Computed values

compound, space group, case, measured, method, result
MgCdZnTe3, P3m1, -, -, PBEsol+D3(BJ), effective mass of electrons 0.09 m_0
rock-salt BaS, Fm-3m, at 2 GPa, BaS (Fm-3m) at ambient pressure: volume 32.58 Å³/atom (diffraction), MACE-MPA-0 (machine-learned potential), volume per atom 32.4 Å3/atom
TaW3, Cmmm, -, -, PET-OMAD-S (machine-learned potential), G_VRH 97.64 GPa; modulus of elasticity (Hill average) 260.6 GPa; Poisson's ratio (Voigt–Reuss–Hill average) 0.334; longitudinal wave velocity of the polycrystalline aggregate 4.561 km/s; transverse acoustic velocity v_T in polycrystalline form 2.275 km/s; θ_D from the mean sound velocity 300.9 K
K2PdC2, P-3m1, uniaxial strain ε = +1% along [0001], "unstrained K2PdC2 (P-3m1): smallest direct gap 2.55 eV (powder, diffuse reflectance)", HSE06@PBE, calculated minimum direct band gap 2.414 eV
SrAlGe, P-6m2, -, "a = 4.294, c = 4.72 Å (single crystal, 160 K, single-crystal X-ray diffraction)", GGA-PBEsol, a-axis length 4.289 Å; length of lattice vector c 4.649 Å; theoretical density 4.199 g/cc; average nearest-neighbor distance ⟨d_NN⟩ 2.783 Å
InAl2BN4, P-42m, -, -, GGA-PBEsol, effective mass of electrons 0.27 m_0
rock-salt SrTe, Fm-3m, -3% uniaxial strain along [001], unstrained SrTe (Fm-3m): smallest direct gap 3.6 eV (optical spectroscopy), LDA, calculated minimum direct band gap 2.215 eV
rocksalt MgS, -, -, -, GGA-PBE, hole effective mass m_h* harmonically averaged over directions 0.497 m_0; G_VRH 52.01 GPa; modulus of elasticity (Hill average) 126.5 GPa; elastic tensor component C11 139.7 GPa; elastic tensor component C12 41.49 GPa